Crystal	Symmetry	System	Functional	Remark	Calculated minimum direct energy gap [eV]	lab value
aluminum arsenide (AlAs)	-	using the AlP cell parameters	PW91	-	2.807	unstrained AlAs (zinc blende, F-43m): smallest direct gap 2.9 eV (photoresponse of surface barrier contact)
Pb2SnTiO6	P4/mmm	-	mBJ	-	2.528	-
InAlN2	P3m1	+1.5% uniaxial strain along [0001]	hybrid DFT (HSE06)	-	1.608	Al0.5In0.5N (alloy, wurtzite, P63mc): optical gap 2.56 eV (film, sputtered on sapphire, degenerate n-type 10^20-10^21 cm-3, Burstein-Moss shifted)
Sc3InGaN5	I4mm, no. 107	ε_[001] = -1%, uniaxial	revPBE	-	0.531	-
TaNbO5	Pmm2	+2.25% shear strain between [100] and [001]	DFT (r2SCAN)	-	2.999	-
Si2N2O	Cmc21	+2% biaxial strain in the (001) plane	PBE+D3(BJ)	-	5.028	-
Y2Sc3N5	R-3m, no. 166	-	LAK	-	1.254	-
Ge3SiO8	P2	+0.5% biaxial strain in the (001) plane	DFT-PBEsol	-	2.564	-
Cs2PbMgBr6	P4/mmm, no. 123	-	DFT (r2SCAN)	-	2.473	-
YAlO3	R-3c	-	hybrid DFT (HSE06)	-	6.864	-
AlBiO4	P-421m, no. 113	-	mBJ	-	1.651	-
YLu3Ni4Sb4	P-43m	at 12 GPa	DFT (LDA)	-	0.268	-
SrBiTe2F	-	2D form	DFT-PBEsol	-	0.862	-
GeSi11	P-4m2, no. 115	(001)-plane biaxial strain: +1.2%	revPBE	-	0.552	-
cadmoindite (cadmium indium sulfide)	-	-	WC	-	0.967	smallest direct gap 2.62 eV (spinel, 300 K, allowed transition, optical)
ordered WSe1.5S0.5	Cm, no. 8	(001)-plane biaxial strain: +2.4%	r²SCAN+rVV10	-	1.440	-
Zn2SnGeO6	R3	-	HSEsol	-	2.824	-
MgTaNbO6	P-421m	-3.6% biaxial strain in the (001) plane, other dimensions held	DFT-PBEsol	-	2.808	-
GaAlPSb	Pmm2, no. 25	-	DFT (r2SCAN)	-	0.729	-
YLuCl6	C2	-0.5% uniaxial strain along [100]	PBE0	-	6.891	-
GaScBN3	P3m1, no. 156	-	HSEsol	-	3.447	-
Mg3AsH3	Pm-3m, no. 221	using the Mg3PH3 cell parameters	HSE06@PBE	-	3.427	-
K2AgSbCl6	Fm-3m, no. 225	-	DFT-PBEsol	-	2.264	-
SnGeS2Se2	-	2D form	hybrid DFT (HSE06)	-	1.147	-
ordered In1.5Al0.5O3	Cm, no. 8	under 4 GPa pressure	DFT-PBE	-	1.723	-
α-zinc phosphide	P42/nmc, no. 137	(001)-plane biaxial strain: +2%	DFT-PBEsol	-	0.177	unstrained Zn3P2 (tetragonal, P42/nmc): band gap 1.5 eV (direct)
orthorhombic zinc monoarsenide	-	ε_[010] = -1.2%, uniaxial	DFT-PBE	doubtful: the k-points may have missed a band edge, or a crossing of bands	0.646	-
SnGeO4	Pmn21	-2.4% biaxial strain in the (001) plane	HSE06@PBE	-	2.695	-
LiBiO3	R-3c	-2% biaxial strain in the (0001) plane	PBE0@PBE	-	2.355	unstrained LiBiO3 (Pccn): optical gap 1.8 eV (diffuse reflectance)
HfSnSe2S2	-	2D form	hybrid DFT (HSE06)	-	1.084	-
ScAlN2	P4/mmm	+1% biaxial strain in the (110) plane	r²SCANh	-	1.844	-
sillimanite (Al2SiO5)	Pnma	-	PBE+D4	-	5.313	band gap 9.1 eV (single crystal, XPS valence edge plus core-level electron energy loss onset)